Simulation summary

## beta-GaSe (space group P6₃/mmc, No. 194), 2D sheet, thickness 1 layer
PBE+D4 results
electron affinity: 3.91 eV
measured: GaSe (phase not stated): electron affinity = 3.35 eV

## Ti₈C₅ (space group R3̄m, No. 166), B replacing C (site 2 of 3), substituted fraction x = 1/10
PET-MAD-S 1.6 (machine-learned potential) results
energy of substitution: 1.25 eV

## TiIrO₄ (space group Cmmm, No. 65)
vdW-DF-cx results
near-Fermi-level density of states (DOS, window half-width ≈ 0.2 eV): 0.367 states/eV per atom

## AgBiS₂(112̄0) surface (space group R3̄m, No. 166), 8.3 Å thick film
DFT-HSE06 results
calculated minimum direct energy gap: 2.481 eV

## Mg₂Zn₃O₅ (space group I4̄m2, No. 119)
DFT-PBEsol results
Hill-averaged shear modulus GH: 42.10 GPa
E_Hill: 114.4 GPa
elastic tensor component C11: 214.6 GPa
elastic tensor component C12: 72.25 GPa

## LiRuZn₂ (space group Fm3̄m, No. 225), neutral antisite Ru on the Li sublattice, cell size N_atoms = 32
r²SCAN+SOC results
near-Fermi-level density of states (DOS, window half-width ≈ 0.4 eV): 0.558 states/eV per atom

## Ca₂SbCl(112̄0) surface (space group P3m1, No. 156), 11.4 Å thick film
r²SCAN+rVV10 results
electron affinity: 2.62 eV

## FeNiAs₄ (space group R3̄m, No. 166), Si replacing As (4-fold site), substituted fraction x = 1/16
PET-OMat-S (machine-learned potential) results
energy of substitution: -0.04 eV

## WMoN₂ (space group P6₃/mmc, No. 194), neutral interstitial H, cell size N_atoms = 32
AM05 results
near-Fermi-level density of states (DOS, window half-width ≈ 0.4 eV): 0.396 states/eV per atom

## zabuyelite (Li₂CO₃), (001) facet, 5.8 Å thick film
PBE0@PBE results
calculated minimum direct energy gap: 7.514 eV
measured: bulk Li2CO3 (C2/c): optical gap = 7.5 eV (roughly, between 7.1 and 7.6 eV by the onset's assumed shape, at 295 K, by reflection electron energy loss spectroscopy)

## HgZnTe₂(112̄0) surface (space group P3m1, No. 156), 4.4 Å thick film
PBE+D3 results
electron affinity: 3.27 eV

## CsScMo2O8 (space group P-3m1)
DFT-PBE results
cell volume per atom: 21.0 Å3/atom